Calculated properties

Compound & Symmetry & observed & Functional & Volume [Å³ per atom] \\
\hline
Heusler Ni2MnSn & Fm-3m, no. 225 & volume = 13.85 Å³/atom (diffraction) & r2SCAN0 & 13.7 \\